Q: What does r2SCAN give for double perovskite Ca$_2$AlTaO$_6$ (remark: of the electrons alone, at long wavelengths)?
A: The birefringence Δn is 0.0140.

Q: What does revPBE give for trirutile ZnTa$_2$O$_6$?
A: The computed bandgap is 2.92 eV.
In experiments on ZnTa2O6 (Pbcn), the band gap is 4.36 eV.

Q: What does HSEsol give for rock-salt GdN?
A: The ΔE$_f$ is -1.73 eV per atom.
Experimentally, it has a formation enthalpy of -331 kJ/mol (rock salt).

Q: What does PET-OMAD, Reuss's bound at 300 K, on a structure that the potential relaxed and DFT didn't give for galenobismutite (PbBi$_2$S$_4$)?
A: The bulk modulus is 52 GPa.
As measured, it has a bulk modulus of 43.9 GPa (galenobismutite, single crystal, single-crystal X-ray diffraction).

Q: What does r2SCAN give for CsGeB$_3$O$_7$ (Pna2$_1$)?
A: The ΔE$_f$ is -2.40 eV per atom.

Task: estimate the RPBE result for LiGaSe2 (Pna21).
Answer: lattice parameter along the a axis 7.052 angstrom, b 8.468 angstrom and lattice parameter c 6.750 angstrom
As measured, LiGaSe2 (Pna21) has a = 6.832, b = 8.237, c = 6.535 Å (diffraction, on the paper's own axes).

Q: What does r2SCAN+D4 give for Pt (Fm-3m)?
A: The volume is 15.2 A^3/atom.
When it is measured, the volume is 15.08 Å³/atom (diffraction).

Task: estimate the revTPSS result for wurtzite CdS.
Answer: lattice parameter along the a axis 4.184 angstrom and lattice parameter c 6.765 angstrom
In experiments on it, a = 5.83 Å.

Q: What does HSE06 give for monoclinic MoO$_2$ (P2$_1$/c)?
A: The computed E$_g$^dir is 0.51 eV.

Q: What does PBEsol give for zinc-blende ZnS (F-43m)?
A: The ΔE$_f$ is -0.82 eV per atom.
As measured, it has a formation enthalpy of -205.98 kJ/mol (298 K, more stable of two crystalline forms).

Q: What does vdW-DF2 give for BiMnO3 (C2/c)?
A: The net magnetization is 0.80 μB/atom.
In experiments on it, the saturation moment per atom is 0.72 μB (monoclinic distorted perovskite, ceramic, 5 K, magnetometry).

Q: What does HSE06 give for InI (Cmcm) (on the r2SCAN+rVV10 structure)?
A: The computed bandgap is 1.41 eV.

Task: estimate the AM05 result for fayalite (Fe$_2$SiO$_4$).
Answer: local spin moment on Fe 3.34 μ_B
When it is measured, the ordered moment is 4.27 μB (olivine, for Fe, 40 K, neutron powder diffraction).

Task: estimate the r2SCAN with spin-orbit coupling, by independent particles and with the shift to HSE06's gap, where absorption reaches 1 per μm result for chalcopyrite CdSnP$_2$ (I-42d) (structure from r2SCAN with the rVV10 vdW correction).
Answer: computed optical gap E$_{opt}$ 1.33 eV
Measurements on it find a band gap of 1.17 eV (chalcopyrite, direct, lowest interband transition A).

Q: What does HSE06+D3 give for LiNO₃ (R3̄c)?
A: The lattice parameter along the a axis is 4.647 angstrom and the lattice parameter c is 14.976 angstrom.
In the lab, LiNO3 (R-3c) shows a = 4.692, c = 15.206 Å (calcite type (NaNO3 structure), hexagonal cell, 293 K).

Q: What does PBE0 give for tetragonal BiOI?
A: The computed E$_g$^dir is 3.39 eV.
In experiments on it, the smallest direct gap is 1.94 eV (298 K, optical absorption).

Q: What does revPBE+D3 give for Ni$_2$NbAl (Fm-3m)?
A: The ΔE$_f$ is -0.46 eV per atom.

Task: estimate the BLYP result for cubic BN.
Answer: highest phonon frequency as q → 0 including the nonanalytic term 1244 cm-1 and ω$_{LO}$(Γ) 1244 cm-1
When it is measured, the zone-centre LO phonon is 161.6 meV (zincblende, single crystal, 300 K, 633 nm laser light).

Q: What does r2SCAN+D4 give for pyrochlore La$_2$Hf$_2$O$_7$ (Fd-3m)?
A: The volume is 14.1 A^3/atom.

Task: estimate the revTPSS result for Nb2CAs MAX phase (P63/mmc) (remark: the same as without the splitting, since it is a metal in revTPSS).
Answer: highest phonon frequency as q → 0 including the nonanalytic term 629 cm-1

Q: What does r2SCAN give for cubic BaZrO$_3$?
A: The ε$_∞$ is 4.47.
In experiments on it, the electronic permittivity is 4.

Task: estimate the LDA result for EuIrGe$_3$ (I4mm).
Answer: local spin moment on Eu 6.65 μ_B

Task: estimate the HSEsol result for KV$_4$O$_{10}$ (Cmcm).
Answer: volume 12.9 A^3/atom
In the lab, it shows a volume of 13.26 Å³/atom (diffraction).

Q: What does HSEsol give for ZB InAs?
A: The lattice parameter along the a axis is 6.048 angstrom.
Experiment gives it a = 6.06 Å (unstrained).

Q: What does BLYP give for K$_4$Si$_{23}$ (Pm-3n)?
A: The volume is 21.5 A^3/atom.
When it is measured, the volume is 20.24 Å³/atom (diffraction).

Task: estimate the PBE0 result for Bi$_2$Fe$_4$O$_9$ (Pbam) (lattice parameters and atomic positions from r2SCAN+U).
Answer: computed E$_g$^dir 4.37 eV
Experiment gives Bi2Fe4O9 (Pbam) a smallest direct gap of 2.8 eV (film, optical).

Q: What does PBEsol give for scheelite SrWO$_4$ (I4$_1$/a)?
A: The volume is 14.4 A^3/atom.

Q: What does optB86b-vdW give for CuCd(SeO$_3$)$_2$ (P2$_1$/c)?
A: The ΔE$_f$ is -0.92 eV per atom.

Task: estimate the PBE+D3 result for CoBr2 (P-3m1) (remark: D3 may have made this false).
Answer: computed E$_g$^dir 0.35 eV
Experimentally, CoBr2 (P-3m1) has a band gap of 3.0 eV (film, 1 layer, scanning tunnelling spectroscopy).

Q: What does r2SCAN give for Ba$_2$V$_4$Te$_3$O$_{18}$ (C2/c)?
A: The ΔE$_f$ is -2.26 eV per atom.

Q: What does vdW-DF3-opt2 give for triclinic CuWO4 (P-1)?
A: The local spin moment on Cu is 0.55 μ_B.
Measurements on it find an ordered moment of 0.67 μB (triclinic cuproscheelite, for Cu).

Task: estimate the r2SCAN+rVV10 result for α-KYbW$_2$O$_8$ (remark: with HSE06's ε∞).
Answer: highest phonon frequency as q → 0 including the nonanalytic term 951 cm-1